At the DFT (r2SCAN) level, Nb6MnTl (space group Pm-3) shows a ν (Hill average) of 0.324, a vL (polycrystal) of 5.402 km s⁻¹, a shear sound speed (polycrystalline) of 2.756 km s⁻¹ and a Debye temperature (elastic) of 353.8 K. When Gd3Ga5O12 (Ia-3d) is measured, the Poisson's ratio is 0.281 (garnet, single crystal, 298 K, Hill average of single-crystal constants, adiabatic, ultrasonic pulse), the longitudinal speed of sound is 6.4 km/s (garnet, single crystal, 293 K, Hill average of single-crystal constants, adiabatic, ultrasonic pulse), the transverse speed of sound is 3.529 km/s (garnet, single crystal, 298 K, Hill average of single-crystal constants, adiabatic, ultrasonic pulse) and the Debye temperature is 520 K. According to DFT (r2SCAN), gadolinium gallium garnet (Gd3Ga5O12) has a ν (Hill average) of 0.286, a vL (polycrystal) of 6.383 km s⁻¹, a shear sound speed (polycrystalline) of 3.494 km s⁻¹ and a Debye temperature (elastic) of 508.8 K. Experiment gives LuNiSb (F-43m) a longitudinal speed of sound of 4.5 km/s (polycrystal, 295 K, ultrasonic pulse measurement) and a transverse speed of sound of 2.585 km/s (polycrystal, 295 K, ultrasonic pulse measurement). According to DFT (r2SCAN), MgAgAs-type LuNiSb has a ν (Hill average) of 0.233, a vL (polycrystal) of 4.503 km s⁻¹, a shear sound speed (polycrystalline) of 2.658 km s⁻¹ and a Debye temperature (elastic) of 322.1 K. Measurements on AlAs (F-43m) find a longitudinal speed of sound of 5.7 km/s (approximate, derived from GaAs/AlAs superlattice line frequencies with elastic model, along growth axis, Raman folded acoustic phonons). Measurements on AlAs (sphalerite, F-43m) find a microindentation hardness of 5 GPa (50 g load) and a Debye temperature of 400 K. Measurements on AlAs (zincblende, F-43m) find a Poisson's ratio of 0.26. At the DFT (r2SCAN) level, AlAs (space group Pa-3) shows a ν (Hill average) of 0.221, a HV (empirical estimate) of 7.624 GPa, a vL (polycrystal) of 5.936 km s⁻¹, a shear sound speed (polycrystalline) of 3.552 km s⁻¹ and a Debye temperature (elastic) of 423.2 K.